marcasite RuP2, (1 0 0) surface plane, 5.1 Å thick film by PBE+D2 -> work function 4.91 eV
clinopyroxene MgGeO3, (0 0 1) surface plane, 10.3 Å thick film by HSE06@PBE -> theoretical electronic band gap 3.88 eV; vs lab value: bulk MgGeO3 (Pbca): optical gap 5.68 eV (polycrystal, 295 K, diffuse reflectance)
VW (Cmmm), (100) surface, 10.8 Å film by optB88-vdW (remark: doubtful: it includes the strain energy of another functional's geometry) -> E_surf 3.59 J/m^2
Zr2Ti2NbN5 (C2/m) by GGA-PBEsol -> average volume per atom 10.6 Å3/atom